Computed values

Within DFT-r2SCAN, NiCu12Au3 [P4/mmm] is found to have an absorptive part ε_2 of the interband dielectric function averaged from 800 to 2500 nm of 50.
ZrPd3Au4 [No. 71] was studied in DFT-HSE06, where its calculated bandgap equals 0.00 eV.
BaCoF4 [No. 140] was studied in r2SCAN+U, where its cell volume per atom equals 16.7 Å³ per atom. Experiment gives BaCoF4 (Cmc21) a volume of 15.11 Å³/atom (296 K, diffraction).
NbMoTe4 [No. 6] was studied in r2SCAN+rVV10, where its unsigned on-site spin magnetic moment (Mo, w/ SOC) equals 0.39 μB.
filled skutterudite LaRu4P12 was studied in DFT-r2SCAN, where its interband imaginary permittivity ε″ at 0.5 eV equals 15, its interband imaginary permittivity ε″ at 0.75 eV equals 11, its interband imaginary permittivity ε″ at 1 eV equals 4.7, its interband imaginary permittivity ε″ at 1.25 eV equals 5.6, its interband imaginary permittivity ε″ at 1.5 eV equals 4.1 and its interband imaginary permittivity ε″ at 2 eV equals 6.5.
Within DFT-r2SCAN, Ca5Ag4Au [No. 123] is found to have a 4d-projected electron count per Ag site in the occupied bands of 9.9, a silver 4d band centre (filled states only, Fermi level at zero) of -5.05 eV, a 5d-projected electron count per Au site in the occupied bands of 9.8 and a gold 5d band centre (filled states only, Fermi level at zero) of -4.74 eV.
Within r2SCAN shifted to the HSE06 gap, La3AmZr4O14 [No. 166] is found to have a long-wavelength refractive index of 1.95, an electronic part of the relative permittivity (ε_el) of 3.82, a real part of the complex refractive index at 589 nm of 1.98, an optical birefringence (λ → ∞) of 0.008, an optical birefringence at 589 nm of 0.008 and an Abbe coefficient of 52.
Within DFT-r2SCAN, Sc3Ni2PdSn3 [P-62m] is found to have an absorptive part ε_2 of the interband dielectric function averaged from 800 to 2500 nm of 23.
Y2Pt5B [No. 8] was studied in DFT-r2SCAN, where its C11 equals 209 GPa, its C12 equals 111 GPa, its C13 equals 122 GPa, its C22 equals 263 GPa, its C23 equals 122 GPa and its C33 equals 219 GPa.
Ho2In [No. 194] was studied in DFT-r2SCAN, where its indium electric field gradient (V_zz) equals 1.76 ×10²¹ V/m², its quadrupole asymmetry parameter for indium equals 0.00, its modulus of the indium nuclear quadrupole coupling e²Qq/h equals 32.9 MHz and its highest In NQR frequency equals 5.48 MHz.
Within r2SCAN+U, LiGaNpCl6 [P42nm] is found to have a 3p-projected electron count per Cl site in the occupied bands of 5.4 and a mean energy of the filled chlorine 3p states measured from the valence band edge of -2.66 eV.
Within DFT-r2SCAN, Y2ZrAs3 [I4/mmm] is found to have a 4d-projected electron count per Y site in the occupied bands of 2.1, a 4d-projected electron count per Zr site in the occupied bands of 2.8, a zirconium 4d band centre (filled states only, Fermi level at zero) of -3.11 eV, a 4s-projected electron count per As site in the occupied bands of 1.5, an arsenic 4s band centre (filled states only, Fermi level at zero) of -11.25 eV and a 4p-projected electron count per As site in the occupied bands of 3.9.